(11-20) NiAs-type aluminum phosphide surface, 8.9 Å film / r2SCAN / surface energy γ: 1.1 J m⁻²
(100) SrAu2AgGe surface (Imm2, #44), 8.8 Å film / r2SCAN / calculated band gap Eg: 0.0 eV
(0001) Mg2Sc2Ag3 surface (R-3m, #166), 21.3 Å film / r2SCAN / average DOS within approximately ±0.2 eV of the Fermi level: 0.609 states/eV per atom
Li2O (Pnma), P substituting for O, 25% P / PBEsol (remark: doubtful) / net spin magnetisation per cell: 0.088 Bohr magnetons / highest spin moment of any atom: 0.055 Bohr magnetons
Sc2MnNi3 (P63/mmc, #194) / PBEsol / average DOS within approximately ±0.4 eV of the Fermi level: 0.829 states/eV per atom / spin polarization near the Fermi level: -20.23 % / highest spin moment of any atom: 2.506 Bohr magnetons / MAE per atom (> 0 for easy axis): -0.096 meV/atom / Ku: -1.136 MJ/m³ / local orbital moment on the most magnetic species: 0.015 Bohr magnetons
(010) Ba2SiO2S2 surface (P21/m, #11), 15.1 Å film / MS-PBEl / E_vac − E_CBM: 1.6 eV
AuGeTe4, (100)-oriented film, about 10 Å thick (on the ordered crystal's own axes) / HSEsol+SOC / calculated band gap Eg: 0.0 eV
FrCsKNbO4 (I-4) / vdW-DF-cx / conduction-band effective mass: 0.48 m0
matlockite-type bismuth oxychloride, atomically thin sheet, 1 layer / r2SCAN+D3(BJ) / E_vac − E_CBM: 4.5 eV
(100) MgYAl4 surface (Immm, #71), 11.2 Å film / r2SCAN / mean nearest-neighbour distance: 2.791 Å / distance between the top and bottom atomic planes of the slab: 9.206 Å / minimum atomic pair distance r_min: 2.658 Å
(001) LaPd4Sn6 surface (I-42m, #121), 15.0 Å film / r2SCAN+D3(BJ) / surface energy γ: 0.8 J m⁻²
Ir4Rh6NiPt3 (P1) / HISS / cell volume per atom: 14 A^3/atom
Ga6PAs2Sb3 (P3m1, #156), neutral O at an interstitial site, 48-atom cell, from the pure elements / HSE06 (remark: doubtful: it includes the strain energy of another functional's geometry) / defect formation enthalpy ΔHf: -1.0 eV
BaAu3Ge (C2/m, #12), Ge-site Sb, 1 in 6 / PBEsol / unit-cell edge length a: 9.099 Å / unit-cell parameter b: 9.128 Å / c: 5.538 Å / average of the 5 shortest interatomic distances from the doping site: 2.707 Å / per-atom volume change ΔV/V0: 1.437 %
(010) Hf2PtGe2 surface (C2/m, #12), 4.0 Å film / r2SCAN / average DOS within approximately ±0.2 eV of the Fermi level: 0.594 states/eV per atom
RbAgF2 (R-3m, #166) / PBEsol / C33: 59.22 GPa / C44: 2.19 GPa / polycrystalline Poisson's ratio ν (Hill average): 0.411 / longitudinal sound velocity vl (polycrystalline): 2.395 km/s / transverse elastic wave velocity in the polycrystal: 0.929 km/s / elastic Debye temperature θD: 107.5 K
La3Pt2In3 (P-62m, #189), La-site Ca, 1 in 9 / HSE06 / substitutional energy: 0.7 eV
Cu4In3Sn (Pmm2), neutral In-on-Sn antisite, 32-atom cell, from the pure elements / r2SCAN+SOC (remark: doubtful: it includes the strain energy of another functional's geometry) / defect formation enthalpy ΔHf: -0.2 eV
PtAuAg2 (R-3m, #166) / EAM (force field) / lowest zone-centre optic mode frequency (negative when imaginary): 38.01 cm-1
Au2Ag (I41/amd, #141) / HSE06 / average DOS within approximately ±0.4 eV of the Fermi level: 0.259 states/eV per atom
K2B2S7 (P-1, #2) / PBEsol (remark: doubtful: it relaxed to a cell whose proportions differ from the given one's by over 8%) / calculated largest energy gap near the Fermi level: 2.484 eV / calculated ε(lowest unoccupied) − ε(highest occupied): 2.484 eV
(100) ScCuSSe surface (C2/m, #12), 12.4 Å film / r2SCAN / E_vac − E_CBM: 3.9 eV
GaAl2N3, (010) film, about 14 Å thick ({110} on the underlying cubic axes), with In for the outermost Al / HSE06 / E_vac − E_CBM: 3.3 eV
MgRuNiAl (F-43m), (110) surface, 12.6 Å film / MVS (remark: doubtful) / average DOS within approximately ±0.2 eV of the Fermi level: 0.617 states/eV per atom
(110) Ti2WAl surface (P4/mmm, #123), 9.1 Å film / HSE06 (remark: doubtful: it includes the strain energy of another functional's geometry) / surface energy γ: 2.5 J m⁻²
magnesium orthosilicate (Mg2SiO4) (P-3m1, #164), Mg-site Cu (site 2 of 2), 1 in 12 / HSE06 / unit-cell edge length a: 5.948 Å / c: 4.784 Å / average of the 6 shortest interatomic distances from the doping site: 2.092 Å / per-atom volume change ΔV/V0: 0.252 %
Ca2CdI6 (C2/m, #12), atomically thin sheet, 3 layers / rVV10 / valence band maximum below the vacuum level: 6.6 eV
Sr2SnO4 (P42/ncm), S substituting for O (site 1 of 3), 1 in 16 / evGW0@r2SCAN / calculated largest energy gap near the Fermi level: 4.205 eV / calculated ε(lowest unoccupied) − ε(highest occupied): 4.205 eV [experimental value: undoped Sr2SnO4 (Cmce): optical gap = 4.6 eV (roughly, at an unstated temperature, by optical absorption)]
W2TiMoS8 (P3m1, #156), neutral antisite W on the Ti sublattice, 48-atom cell / vdW-DF3-opt1 / average DOS within approximately ±0.4 eV of the Fermi level: 0.177 states/eV per atom
vanadium oxytrifluoride (VOF3) (Cmc21, #36), atomically thin sheet, 2 layers / r2SCAN+D3(BJ) / cleaving energy: 0.3 J m⁻²
Sr2Pt4AlGe3 (P-4m2, #115), Ge-site In (4-fold site), 1 in 12 / r2SCAN / substitutional energy: 0.2 eV
Fe3Co2Ni3 (P3m1, #156) / MEAM (force field) / modulus of rigidity (Hill average): 74.49 GPa / Young's modulus (Voigt–Reuss–Hill average): 198.5 GPa / C11: 305.5 GPa / C12: 152.8 GPa / C13: 130.2 GPa / C33: 337.4 GPa